DFT results

As measured, Nd2GeB2O8 (Pbcn) has a volume of 11.18 Å³/atom (293 K, diffraction). Calculations on Nd2GeB2O8 (Pbcn) with DFT-r2SCAN yield an average volume per atom of 11.3 Å^3/atom.

With DFT-r2SCAN, we obtain for Mn2CrAs3 (No. 10) an average volume per atom of 17.4 Å^3/atom.

Calculations on Sc3O3N (P21/m) with DFT-r2SCAN yield an average volume per atom of 11.5 Å^3/atom.

With DFT-r2SCAN, we obtain for ZnRh2NiC (No. 123) an average volume per atom of 12.0 Å^3/atom.

Calculations on ZnZr4Sc5 (No. 123) with DFT-r2SCAN yield an average volume per atom of 22.7 Å^3/atom.

Calculations on GdAcV2O8 (I-4m2) with DFT-r2SCAN yield an average volume per atom of 15.0 Å^3/atom.

Calculations on Pd3CuAu2 (Cmmm) with DFT-r2SCAN yield an average volume per atom of 15.2 Å^3/atom.

Calculations on AgGa2Al9 (P4/mmm) with DFT-r2SCAN yield an average volume per atom of 16.7 Å^3/atom.

With DFT-r2SCAN, we obtain for RuPdAs (F-43m) an average volume per atom of 15.8 Å^3/atom.

With r2SCAN+rVV10, we obtain for GaLa3P (No. 12) an average volume per atom of 30.9 Å^3/atom.

With DFT-r2SCAN, we obtain for ScSrRbF6 (No. 74) an average volume per atom of 17.6 Å^3/atom.

With DFT-r2SCAN, we obtain for AuPd2Fe2 (No. 12) an average volume per atom of 14.6 Å^3/atom.

Calculations on Ru2CaGe2B (No. 123) with DFT-r2SCAN yield an average volume per atom of 15.8 Å^3/atom.

As measured, CuAsSe (Pbcn) has a volume of 21.29 Å³/atom (diffraction). With DFT-r2SCAN, we obtain for CuAsSe (No. 60) an average volume per atom of 21.4 Å^3/atom.

Calculations on SrCu(OH)4·H2O (No. 13) with r2SCAN+U yield an average volume per atom of 9.7 Å^3/atom.

Calculations on In9Ba5 (No. 63) with DFT-r2SCAN yield an average volume per atom of 33.8 Å^3/atom.

Calculations on PaSc3Cs4Se8 (No. 166) with r2SCAN+rVV10 yield an average volume per atom of 29.8 Å^3/atom.

Calculations on LaScCu2Ge2 (P-3m1) with DFT-r2SCAN yield an average volume per atom of 19.0 Å^3/atom.

With DFT-r2SCAN, we obtain for Co6Pa2C (No. 225) an average volume per atom of 12.5 Å^3/atom.

Calculations on Mg5Ag6Ga (Immm) with DFT-r2SCAN yield an average volume per atom of 17.7 Å^3/atom.

With DFT-r2SCAN, we obtain for NaZnB3H12 (No. 14) an average volume per atom of 9.5 Å^3/atom.

Calculations on AlCu2Sr (No. 160) with DFT-r2SCAN yield an average volume per atom of 21.6 Å^3/atom.

Calculations on Hf3Gd4O12 (No. 2) with DFT-r2SCAN yield an average volume per atom of 13.4 Å^3/atom.

Calculations on Rb2AgPbBr5 (Cmc21) with r2SCAN+rVV10 yield an average volume per atom of 33.3 Å^3/atom.

With r2SCAN+rVV10, we obtain for B6N6H10 (No. 15) an average volume per atom of 9.1 Å^3/atom.

With DFT-r2SCAN, we obtain for Ga2AgSc (No. 62) an average volume per atom of 17.5 Å^3/atom.

With r2SCAN+rVV10, we obtain for Ba3Mg2Bi4 (C2/m) an average volume per atom of 36.0 Å^3/atom.

Calculations on Ga2RuBr8 (C2/m) with r2SCAN+rVV10 yield an average volume per atom of 29.1 Å^3/atom.

With DFT-r2SCAN, we obtain for ZnPt4Ba2Ge3 (No. 115) an average volume per atom of 20.8 Å^3/atom.

With DFT-r2SCAN, we obtain for ZnMg2Ba5 (No. 55) an average volume per atom of 44.7 Å^3/atom.

Calculations on InHf2P3O12 (No. 167) with DFT-r2SCAN yield an average volume per atom of 14.7 Å^3/atom.

With DFT-r2SCAN, we obtain for GaIr2Li6 (No. 166) an average volume per atom of 13.5 Å^3/atom.